First-principles data

ZrHf2SSe5 (space group P3m1)
functional: rVV10
theoretical minimum direct band gap: 1.086 eV

KAuSeO6 (space group P312, #149), under 8 GPa
functional: HSE06@PBE
theoretical minimum direct band gap: 3.160 eV

Mg2CdZnO4 (space group Pm, #6), (001) biaxial strain, ε = +0.8%
functional: HSE06@PBE
theoretical minimum direct band gap: 2.756 eV

SiGe (space group P-6m2), -0.8% uniaxial strain along [11-20]
functional: HSEsol
theoretical minimum direct band gap: 0.786 eV

cinnabar-type cadmium(II) telluride
functional: revPBE
remark: doubtful: the gap is so narrow that the bands may be crossed or inverted
theoretical minimum direct band gap: 0.173 eV
lab value: CdTe (F-43m): band gap 1.5 eV (bulk)

LiHZnP2O7 (space group P-1, #2)
functional: PBE
theoretical minimum direct band gap: 4.589 eV

forsterite (dimagnesium silicate) (space group Pnma, #62)
functional: GLLB-SC
theoretical minimum direct band gap: 8.596 eV
lab value: band gap 8.4 eV (forsterite, single crystal)

gallium monosulfide (space group P6_3mc, #186), sheared by +3.38% between the [1-100] and [11-20] axes
functional: HSE06@PBE
theoretical minimum direct band gap: 2.494 eV
lab value: unstrained GaS (P63/mmc): smallest direct gap 2.8 eV (298 K, approximate one-photon absorption edge)

Li2BiSbO6 (space group P4/m, #83), under 6 GPa
functional: PBE
theoretical minimum direct band gap: 0.733 eV

Ta2Mo2O11 (space group R-3m, #166), under 8 GPa
functional: r²SCAN+D3(BJ)-ATM
theoretical minimum direct band gap: 3.347 eV

zinc-blende GaN (space group F-43m)
functional: HSE06
theoretical minimum direct band gap: 2.590 eV
lab value: band gap 3.3 eV (cubic)

Si2P2O (space group Cmc2_1, #36), (001) biaxial strain, ε = -2%
functional: TPSS
theoretical minimum direct band gap: 1.666 eV

Mo4Se5Te3 (space group Pm)
functional: MS2
theoretical minimum direct band gap: 0.945 eV

zinc germanium dinitride (space group P3m1, #156), constrained to the ZnSiN2 lattice
functional: r²SCAN+D3(BJ)
theoretical minimum direct band gap: 0.178 eV
lab value: unstrained ZnGeN2 (orthorhombic, Pna21): band gap 3.3 eV

InGa2N3 (space group P3m1, #156)
functional: PBEsol
theoretical minimum direct band gap: 0.334 eV

Pb2SeTe (space group R-3m, #166)
functional: PBE0
theoretical minimum direct band gap: 1.630 eV
lab value: PbSe0.5Te0.5 (alloy, Fm-3m): band gap 0.3 eV (300 K, optical gap)

MgZn2S3 (space group P3m1, #156)
functional: HSE06@PBE
theoretical minimum direct band gap: 3.669 eV

Ge3Si3N8 (space group C2, #5), -3% [001] uniaxial strain
functional: HSE06@PBE
theoretical minimum direct band gap: 4.416 eV

Ba3ZrSn2O9 (space group Pmmm, #47), constrained to the Ba3ZrTi2O9 lattice
functional: PBE
theoretical minimum direct band gap: 2.142 eV

demicheleite-(I) (BiSI) (space group Pnma), -4.5% uniaxial strain along [100]
functional: rev-vdW-DF2
theoretical minimum direct band gap: 1.637 eV
lab value: unstrained BiSI (Pnma): smallest direct gap 1.63 eV (room-temperature photoluminescence peak)

SrTi2SnO6 (space group P4/mmm, #123)
functional: PBE
theoretical minimum direct band gap: 1.668 eV

PbGe3SeSTe2 (space group Pm, #6)
functional: HSE06@PBE
theoretical minimum direct band gap: 0.837 eV

AgLi2F3 (space group Immm, #71), under 4.5 GPa
functional: PBE+D4
theoretical minimum direct band gap: 2.434 eV

tetragonal perovskite lead titanium oxide
functional: GW (G0W0 from LDA)
theoretical minimum direct band gap: 4.399 eV